Calculated properties

Calculations on the Au-In compound Au3In4 in C2/m, No. 12 with LDA yield a N(E) within ~0.2 eV of E_F of 0.358 states/eV per atom.

With r²SCAN, we obtain for AlCo2GaMn2Pd2 in P-4m2, No. 115 an enthalpy of formation of -0.49 eV atom⁻¹.

With HSE, we obtain for Na2MgZrSeS3 in C2/m (C2/m order with 44% unlike pairs) an enthalpy of formation of -1.54 eV atom⁻¹.

Calculations on BaMoO6P in P-31c, No. 163 (in the BaMoAsO6 lattice) with HSE yield a calculated E_gap of 2.37 eV.

With PBEsol+DMFT, we obtain for V2CoNi2Si4 in P3m1 a largest paramagnetic-state d-shell local moment at long times of 0.901 μB, a largest unscreened (instantaneous) d-shell local moment of 2.117 μB and a quasiparticle mass enhancement of 1.650.

With HSE, we obtain for stannite Cu2HgSnSe4 in I-42m (+2.4% biaxial strain in the (001) plane, other dimensions held) a calculated E_gap of 0.20 eV. Experiment gives unstrained Cu2HgSnSe4 (stannite, I-42m) a band gap of 0.17 eV (300 K, direct).

With r²SCAN, we obtain for CaTi2O5 (calcium titanium oxide) in P-1, No. 2 (in the CaGe2O5 lattice) a mean nearest-neighbor separation of 1.861 Å and a d_avg (Ti site to first-shell neighbours) of 1.876 Å.

Calculations on ordered Cd0.5Zn0.5Te in P-4m2, No. 115 (uniaxial [110] strain of +1%) with HSE yield a lattice parameter a of 4.492 Å, a lattice constant c of 6.366 Å, a mass per unit volume of 5.599 g/cm3, a mean nearest-neighbor separation of 2.719 Å, a d_min(Cd–first shell) of 2.825 Å and a largest Cd–ligand distance in the first coordination shell of 2.825 Å.

Calculations on Al4AsIn3Sb6 in R3m, No. 160 with GGA-PBEsol yield a calculated E_gap of 0.00 eV.

Calculations on Bi2S9Si3 in P6_3/m, No. 176 with HSE06+D3 yield a calculated smallest valence-to-conduction band gap at the same k-point of 2.848 eV.

Calculations on Zr3Pt2Si4 (zirconium platinum silicide) in C2/m, No. 12 (+1.5% (010) biaxial strain) with BLYP yield a cell volume per atom of 18.1 A^3/atom.

Calculations on C6H6N4O2 in P-1, No. 2 ((001) biaxial strain, ε_∥ = +3%, ε_⊥ = 0) with HISS (remark: doubtful) yield an electron band mass of 3.06 m₀.

With BEEF-vdW, we obtain for paramontroseite VO2 in Pnma a N(E) within ~0.4 eV of E_F of 0.508 states/eV per atom, an electron spin polarization in an energy window around E_F of 95.56 % and a maximum site-projected spin moment of 1.050 μB.

With WC, we obtain for cubic BaO3Zr in Pm-3m, No. 221 (optimized from Pm-3m input geometry) (remark: doubtful: it includes the strain energy of another functional's geometry) a relative total energy (I4/mcm phase taken as zero) of 1.21 meV per atom.

Calculations on Mn3Si in P63/mmc with LDA (remark: not the ground state) yield a calculated E_gap of 0.00 eV. As measured, Mn3Si (Fm-3m) has a band gap of 0 eV (a metal, no gap).

With HSE, we obtain for Y4LuP5 in I4/m (+2% biaxial strain in the (001) plane) a N(E) within ~0.2 eV of E_F of 0.040 states/eV per atom.

Calculations on Li6TaBiO8 in Fmm2 (-2% uniaxial strain along [010]) with HSE yield a calculated E_gap of 3.93 eV.

Calculations on TiO2(B) in C2/m (+6.75% shear strain between [001] and [010]) with GFN1-xTB (tight binding) (remark: doubtful) yield a direction-averaged hole mass m_h (harmonic mean) of 2.607 m₀. Measurements on unstrained TiO2 (anatase, I41/amd) find a hole mass of 0.8 m_e.

Calculations on CsRbAgBi in Amm2 with GGA-PBEsol yield a K_0 of 14 GPa.

With GGA-PBEsol, we obtain for the Nb-V-Pt compound NbVPt2 in P4/mmm, No. 123 an enthalpy of formation of -0.61 eV atom⁻¹.

Calculations on Ta2MoWS8 (tantalum molybdenum tungsten sulfide) in Pmm2, No. 25 with r2SCAN+rVV10 (remark: doubtful: it includes the strain energy of another functional's geometry) yield an enthalpy of formation of -1.13 eV atom⁻¹.

With HSE, we obtain for Bi2S3SbSc6 in C2/m, No. 12 a N(E) within ~0.4 eV of E_F of 0.383 states/eV per atom.

With MS2, we obtain for ZnP2 (zinc phosphide) in R3m, No. 160 (+1% (11-20) biaxial strain) a N(E) within ~0.2 eV of E_F of 0.311 states/eV per atom and a mean magnitude of the group velocity on the Fermi surface of 9.625 10⁵ m/s.

With PET-OMAD-S (machine-learned potential), we obtain for Ca3Cu2Be2P4 (calcium copper beryllium phosphide) in P-3m1, No. 164 (remark: without LO-TO splitting) a highest phonon wavenumber at q = 0 (without LO–TO splitting) of 536 cm-1.